Sc2SnTe4 (space group C2/m) was studied in HSE06, where its calculated Eg equals 0.4 eV. pyrochlore terbium tin oxide was studied in the study of doping limits (r²SCAN, against HSE06's band edges), where its n-type doping limit below the conduction band minimum equals 0.30 eV and its Fermi-level limit for hole doping, measured upward from the top of the valence band equals 1.04 eV. Within r2SCAN, Ti47MoIn16 (space group Cm, No. 8) is found to have a ΔEf of -0.2 eV atom⁻¹. Within r2SCAN, SrCuTe2 (space group P21/c, No. 14) is found to have a density of 6.03 g/cc, a cohesive energy of 3.48 eV atom⁻¹ and a Fermi-level density of states of 0.058 per eV per atom. Within r2SCAN, NiRh3B3 (space group R-3, No. 148) is found to have an average volume per atom of 10 A^3/atom. Within r2SCAN, TaAl3 (space group Pm-3m) is found to have a magnetic moment of 0.0 μ_B/atom. Within HSE06, rocksalt-derived Mg2NbN3 (space group C2/m, No. 12) is found to have a calculated Eg of 1.8 eV. Within r2SCAN, the (100) face of Na4Bi2O5 (space group P-1, No. 2) is found to have a surface energy γ of 0.4 J/m². Mg32Pt16ZnSn15 (space group Fmm2, No. 42) was studied in r2SCAN, where its magnetic moment equals 0.0 μ_B/atom. Within the study of a defect (r²SCAN, against HSE06's band edges, with one trapped carrier's self-interaction removed), a substitutional Si impurity at the P site (SiP) in ZnAlPS (space group R3m, No. 160) is found to have an E_f(defect) at EF = (EV + EC)/2 for the most favorable chemical potentials of 1.37 eV. Within r2SCAN, the (001) face of Pd2Se3 (space group Pmmn, No. 59) is found to have an Ead of C using r²SCAN of 4.978 eV, a r²SCAN adsorption energy of CH3 of 1.61 eV and an E_ads(C) − E_ads(CH3) (r²SCAN) of 3.37 eV. Within r2SCAN, TiMnAs2 (space group P-3m1, No. 164) is found to have a bulk modulus of 90 GPa. Within r2SCAN, the (116) face of TaNb7 (space group I4/mmm, No. 139) is found to have a surface energy γ of 2.4 J/m². A dilute Pt solute in Ti6CN (space group P-31c, No. 163) was studied in r2SCAN, where its enthalpy of solution of Pt equals -0.20 eV, its solution energy of Pt referenced to its chemical potential at saturation equals 2.58 eV and its misfit volume of Pt equals 13.9 Å³. Within r2SCAN, SrRh3Zn2 (space group P6/mmm) is found to have a density of 8.39 g/cc, a signed distance to the hull of all other phases (positive above) of 16 meV/atom, a cohesive energy of 3.90 eV atom⁻¹ and a Fermi-level density of states of 0.81 per eV per atom. Within r2SCAN, YCoGe (space group Pnma, No. 62) is found to have a calculated Eg of 0.0 eV. Experiment gives it a band gap of 0 eV (a metal, no gap). Within optB88-vdW, Ge3Te4 (space group R-3m, No. 166) is found to have a magnetic moment of 0.0 μ_B/atom. Within G0W0 with spin-orbit coupling, arsenopyrite-type OsAsS is found to have a calculated Eg of 1.5 eV. Experimentally, it has an optical gap of 1.3 eV (298 K, approximate, diffuse reflectance). Within r2SCAN, K4NiO4 (space group P42/nmc, No. 137) is found to have a bulk modulus of 43 GPa. Within r2SCAN, NaTlBaO3 (space group Cmcm) is found to have a magnetic moment of 0.0 μ_B/atom. Within r2SCAN, Ti3Mn2Au (space group P4/mmm, No. 123) is found to have a density of 8.10 g/cc, a cohesive energy of 4.23 eV atom⁻¹ and a Fermi-level density of states of 0.77 per eV per atom. Within PBEsol, Ta3C (space group R-3m, No. 166) is found to have an average volume per atom of 15 A^3/atom. Within r2SCAN, a neutral Sn vacancy in NiAgSn2 (space group P-3m1) is found to have a ΔM_tot per vacancy of 0.00 Bohr magnetons. Within r2SCAN, V9Te8 (space group P1, No. 1) is found to have a bulk modulus of 48 GPa.